Crystal	Space group	System	Functional	Remark	Volume [Å³ per atom]	experiment
VTiNb2S8	Cm	(001) plane strained biaxially by +2%	DFT-PBEsol	-	21	-
PdPb2	I4/mmm	-	vdW-DF-C09	-	24	PdPb2 (I4/mcm): volume = 22.95 Å³/atom (diffraction)
cadmium tin diphosphide	P3m1	uniaxial strain ε = +0.5% along [11-20]	DFT-PBE	-	27	-
PdCo2RuSi8	Pmmm	-	DFT-PBEsol	-	14	-
cuprostibite (dicopper antimonide)	-	(001) plane strained biaxially by -0.75%	DFT-PBE	-	17	unstrained Cu2Sb (P4/nmm): volume = 16.28 Å³/atom (diffraction)
stannite CdCu2SiTe4	-	at 4 GPa	DFT-PBEsol	-	26	-
NbScS4	P2/m	(100) plane strained biaxially by +2.25%	rev-vdW-DF2	-	21	-
FeBrCl	P4/nmm	-	SevenNet-l3i5 (machine-learned potential)	-	22	-
hcp copper	P6_3/mmc	(11-20) plane strained biaxially by +1.2%	ADP (force field)	-	12	unstrained Cu (Fm-3m): volume = 11.81 Å³/atom (diffraction)
T2-Al2MgC2	P-3m1	(0001) plane strained biaxially by +2.4%	DFT-PBEsol	-	12	unstrained Al2MgC2 (P-3m1): volume = 11.49 Å³/atom (298 K, diffraction)
lead dibromide	R-3m	starting from R-3m structure 2	rVV10	-	36	PbBr2 (Pnma): volume = 30.32 Å³/atom (diffraction)
NiPtGeSi	Pm	-	DFT-PBE	-	15	-
Co2FeMn	P4mm	uniaxial strain ε = +0.5% along [100]	DFT-PBEsol	doubtful	10	-
In4Ag2LiNaS8	C2	(001) plane strained biaxially by +3%	DFT-r2SCAN	-	25	-
WNbSiGe	Pmm2	-	DFT-r2SCAN	-	16	-
AuGaO2	R3m	-	rev-vdW-DF2	-	14	-
In2CdSiO6	P4/mmm	-	MACE-MPA-0 (machine-learned potential)	-	12	-
AlGe2TaO6	Fm-3m	at 6 GPa	DFT-PBE	-	11	-
ZnCa5O6	P-6m2	-	DFT-PBE	-	16	-
4H-tin(IV) selenide	P6_3mc	-	DFT (LDA)	-	24	SnSe2 (P-3m1): volume = 25.74 Å³/atom (diffraction)
ZnCd4Te5	Imm2	(001) plane strained biaxially by -3%	PET-OMAD-S (machine-learned potential)	-	32	-
SrMoN2	P4/nmm	at 20 GPa	SevenNet-l3i5 (machine-learned potential)	-	13	-
Au2Pd2Pt3Ni	Fmm2	(010) plane strained biaxially by +2.25%	MACE-MPA-0 (machine-learned potential)	-	16	-
CuAgTi2	P4mm	(001) plane strained biaxially by +1.5%	DFT-r2SCAN	-	16	-
CsCl-type OsHf	-	(111) plane strained biaxially by +1%	rev-vdW-DF2	-	17	unstrained OsHf (Pm-3m): volume = 16.99 Å³/atom (diffraction)
MoPtSe4	P3m1	-	rev-vdW-DF2	-	21	-
Pd3Co3Fe2	P-4m2	-	EAM (force field)	-	13	-
GdPt4Ge12	Im-3	-	PBE+U	-	20	-
WZ aluminium arsenide	-	-	DFT-PBEsol	-	23	AlAs (F-43m): volume = 22.67 Å³/atom (diffraction)
B2 IrAl	Pm-3m	at 6 GPa	vdW-DF-C09	-	13	-
Zn3CdMg2O6	Cm	uniaxial strain ε = -2.25% along [001]	MACE-MPA-0+D3(BJ) (machine-learned potential)	-	13	-
NiPdSi2	P2_1/m	(001) plane strained biaxially by -1.5%	PET-OMat-S (machine-learned potential)	-	13	-